First-principles data

crystal  space group  case  theory  remark  result  measured
C10H6F6N2O2  P-1  -  r2SCAN+D3(BJ)  -  computed lowest direct band-gap energy E_dir 3.416 eV  -
CdFe3  Pm-3n  -  r2SCAN  -  mean atomic volume 14.1 Å3/atom  -
Ta2Zr2C3  C2/m  -  MACE-MPA-0 (machine-learned potential)  -  G_VRH 128.4 GPa; aggregate Young's modulus Y (VRH) 323.2 GPa; Poisson's ratio (Voigt–Reuss–Hill average) 0.259; longitudinal wave speed c_L in a polycrystal 6.212 km s⁻¹; aggregate shear-wave velocity V_S 3.543 km s⁻¹; Debye temperature from elastic constants 492.8 K  -
SnWS3Se  Pm  -  rev-vdW-DF2  -  density of states within about 0.2 eV of the Fermi energy 0.222 states/eV per atom  -
Mo3ZrSe8  R-3m  -  HSE06  doubtful: it includes the strain energy of another functional's geometry  formation energy from the elements -0.64 eV atom⁻¹  -
Co3CuAl4  P2/m  -  PBEsol  -  mean atomic volume 11.9 Å3/atom  -
Pb3Sn3Se4Te2  C2/m  -  LDA  doubtful: it includes the strain energy of another functional's geometry  formation energy from the elements -0.38 eV atom⁻¹  -
AuLuSi  P-6m2  +2.25% uniaxial strain along [0001]  MS0  -  mean atomic volume 18.7 Å3/atom  unstrained AuLuSi (P-6m2): volume 18.79 Å³/atom (diffraction)